When CdSe (P63mc) is measured, the bulk modulus is 55 GPa. According to BLYP, zincblende cadmium selenide (F-43m) has a bulk modulus B of 38 GPa.
Experimentally, PbHfO3 (Pbam) has a bulk modulus of 142 GPa (orthorhombic perovskite). At the rev-vdW-DF2 level, lead hafnate (Pbam) shows a bulk modulus B of 134 GPa.
According to HSE, BGO (I-43d) has a bulk modulus B of 50 GPa.
In experiments on TmPO4 (I41/amd), the bulk modulus is 135 GPa (zircon, high-pressure powder XRD). According to RPBE, zircon-type thulium orthophosphate has a bulk modulus B of 124 GPa.